First-principles data

Formula, Space group, Case, Method, Remark, Result, experiment
MoTe4W, Cm, -, GLLB-SC, -, hole effective mass (harmonic mean over directions) 1.482 m₀, -
Si2CGe, Pmn21, "(100) surface, 8.2 Å film", PBE+D3(BJ), -, electron affinity χ 4.46 eV, -
Ge4Si, C2/m, -, r²SCAN0, -, theoretical widest band gap in the vicinity of the Fermi level 1.596 eV; theoretical energy separation between the highest filled and lowest empty states 1.596 eV, "Ge0.8Si0.2 (diamond, random alloy, Fd-3m): band gap 0.85 eV (300 K)"
C11b Al2Fe(100) surface, -, 7.4 Å thick layer, r²SCAN+rVV10, doubtful: it includes the strain energy of another functional's geometry, surface energy per unit area 3.09 J m-2, -
HfO4W, P2_1, "neutral vacancy on the O sublattice (site 3 of 4), 24-site supercell", DFT-PBEsol, -, average outward displacement of the defect's nearest neighbors 0.050 Å; largest atomic shift in the host crystal 0.189 Å, -
Li6O4Zn, P4_2/nmc, "neutral vacancy on the O sublattice, 44-atom cell, μi = μi(pure element)", DFT-PBE, -, defect formation enthalpy ΔHf 5.25 eV, -
MgNiO2, R-3m, "neutral O vacancy, 28-atom cell", DFT-PBEsol, -, theoretical widest band gap in the vicinity of the Fermi level 0.452 eV; theoretical energy separation between the highest filled and lowest empty states 0.000 eV, -
Br3RbZn(10-10) surface, P6_3/mmc, 19.1 Å thick layer, DFT-PBEsol, -, mean nearest-neighbour distance 2.788 Å; slab thickness between the outermost nuclei 16.86 Å; minimum nearest-neighbour distance 2.558 Å, -
L12 TiCo3, Pm-3m, "(111) surface, 4.1 Å film", DFT-PBEsol, doubtful, net magnetic moment μ 0.73 μB/atom, -
Ba2MoO6Zn, Fm-3m, -, DFT-PBE, -, mean atomic volume 13.7 Å^3/atom, -
MgSeSrTe, R3m, -, DFT-HSE06, -, theoretical bandgap energy 2.56 eV, -
CdS2Se2Zn3, Fmm2, -, DFT-PBE, -, calculated density 4.750 g/cm3; mean nearest-neighbour distance 2.425 Å; unit-cell edge length a 8.053 Å; lattice constant b 8.095 Å; unit-cell parameter c 11.38 Å; average distance d_avg from Cd to the 4 nearest atoms 2.604 Å, -
rock-salt lithium chloride(110) surface, -, 8.9 Å thick layer, DFT-PBEsol, -, IP 6.60 eV, -
Sn2Ge4Se3Te3, Cm, "(010) surface, 18.8 Å film", DFT-r2SCAN, -, electron affinity χ 4.06 eV, -
NiBr2 (nickel dibromide), R-3m, "sheet, 3L", r²SCAN+rVV10, -, electron affinity χ 4.89 eV, -
N2TiZr, P4/mmm, -, DFT-r2SCAN, -, average DOS within approximately ±0.2 eV of the Fermi level 0.411 states/eV per atom; mean Fermi speed 7.424 10⁵ m/s, -
LaFe4P12, Im-3, -, DFT-PBE, doubtful, average DOS within approximately ±0.4 eV of the Fermi level 0.307 states/eV per atom, -
Mg (elemental magnesium), Fm-3m, "Cu at a substitutional site, on 1 of 27 sublattice sites", DFT-PBE, "doubtful: the k-mesh, or the interpolation on it, may be too coarse", average DOS within approximately ±0.4 eV of the Fermi level 0.452 states/eV per atom, -
B3CoHf3Ru2, Amm2, -, DFT-r2SCAN, doubtful: it includes the strain energy of another functional's geometry, HfRuB–HfCoB mixing energy (P-62m endmembers as reference) 8.264 meV/atom, -
AlCuI4, C2/m, -, PET-OMAD-S+D3(BJ) (machine-learned potential), -, softest optical mode frequency at q = 0 (negative if unstable) 52.22 1/cm, -
MgO4Zn3(010) surface, Amm2, 11.7 Å thick layer, DFT-PBEsol, doubtful: the cell's symmetry or starting geometry may have kept it from a lower structure, electron affinity χ 5.87 eV, -
C49 hafnium disilicide(001) surface, Cmcm, 5.5 Å thick layer, DFT-PBEsol, -, mean nearest-neighbour distance 2.529 Å; slab thickness between the outermost nuclei 3.837 Å; minimum nearest-neighbour distance 2.376 Å, -
GeSSe, P2/m, -, PBE+D3(BJ), -, mean atomic volume 20.9 Å^3/atom, -
Fe2P-type GePt2(10-10) surface, P-62m, 11.9 Å thick layer, DFT-PBE, -, surface energy per unit area 1.24 J m-2, -